First-principles data

Cd4 S3 Se1 [Cm] ((001) plane strained biaxially by -3%) was studied in Stillinger-Weber (force field), where its volume per atom equals 24.5 A^3/atom.
CuPt-type InGaP$_2$ ((0001) plane strained biaxially by +3%) was studied in GFN1-xTB (tight binding) (remark: without LO-TO splitting), where its highest-frequency Γ mode without LO–TO splitting equals 332 cm⁻¹. Experiment gives unstrained InGaP2 (alloy, F-43m) a highest zone-centre phonon of 372 cm⁻¹ (infrared transmission).
Within vdW-DF-cx, Mo1 S1 Te1 [R3m] (remark: without LO-TO splitting) is found to have a highest-frequency Γ mode without LO–TO splitting of 408 cm⁻¹.
Within GGA-PBE, Co1 Fe1 Ni1 Pt1 [Pmmm] is found to have a density of states N(E) averaged over approximately E$_F$ ± 0.2 eV of 0.674 states/eV per atom, a spin polarisation of the electronic states near the Fermi level of -41.66 % and a max. atomic spin moment m$_s$ of 2.905 μ_B.
Within LDA, Cu2O3 [Pn-3m] (on the lattice of Ag2O3) is found to have a calculated E$_{gap}$ of 0.00 eV.
sodium iodide [Fm-3m] (+2.4% biaxial strain in (001), no Poisson relaxation) was studied in HSE06@PBE, where its calculated E$_{gap}$ equals 4.50 eV. Experiment gives unstrained NaI (Fm-3m) a band gap of 6.0 eV.
Within GGA-PBEsol, Al3 B2 Ga1 N6 [P1] is found to have a m$_h$* (harmonic average over directions) of 0.654 mₑ.
Within GGA-PBEsol, Ge5 Si9 [Imm2] ([100], [001] shear strain component = +1.12%) is found to have a mean NN distance of 2.376 Å, a minimum first-shell coordination distance d$_{min}$ of Ge of 2.391 Å and a longest Ge bond length in the first coordination shell of 2.435 Å.
Within GGA-PBEsol, Ga1 In1 N2 [Cm] is found to have a volume per atom of 13.3 A^3/atom.
HfS3 [P21/m] (+3% biaxial strain in the (001) plane) was studied in LDA, where its volume per atom equals 19.9 A^3/atom.
Co1 Dy1 Ga3 [Pm-3m] was studied in GGA-PBE, where its lattice parameter a equals 6.319 Å.
L10 PdNi was studied in SevenNet-l3i5 (machine-learned potential), where its volume per atom equals 13.4 A^3/atom.